Computed values

* L12 Pt3Ge: HSE atomic volume 15.1 A^3/atom
* SnMoS4 (Cm): SCAN+rVV10 atomic volume 20.6 A^3/atom
* NbNi3 (Fmmm): GGA-PBEsol atomic volume 11.9 A^3/atom; vs experiment: NbNi3 (Pmmn): volume = 12.44 Å³/atom (diffraction)
* Sc5YO9 (P3m1): GGA-PBEsol atomic volume 11.2 A^3/atom
* ordered Ba0.5Sr0.5MoO4 (Pm), +0.8% equibiaxial strain in (100): PET-OMAD-S (machine-learned potential) atomic volume 16.3 A^3/atom
* La2Ni2GaAs (P-6m2): vdW-DF3-opt2 atomic volume 20.8 A^3/atom
* A15 Ta3Au, +0.5% [001] uniaxial strain: HSE12s atomic volume 17.8 A^3/atom; vs experiment: unstrained Ta3Au (Pm-3n): volume = 17.78 Å³/atom (diffraction)
* AgAuCdSiS4 (I-4): MACE-MPA-0 (machine-learned potential) atomic volume 22.7 A^3/atom